Calculated properties

LDA run on sodium telluride (Na2Te) [Fm-3m] finished: bulk modulus = 24 GPa
GW (G0W0 from PBE) run on BN [P-6m2], -3% biaxial strain in the (0001) plane finished: calculated smallest direct gap = 6.453 eV; vs measured: BN (hexagonal (h-BN), P63/mmc): smallest direct gap = 6.4 eV (film, 300 K, photocurrent spectroscopy)
PBEsol run on tetragonal PtS, +1% uniaxial strain along [001] finished: bulk modulus = 148 GPa
PET-OMAD-S (machine-learned potential) run on TiTa2NbN4 [I-4m2] finished: formation energy = -1.3 eV per atom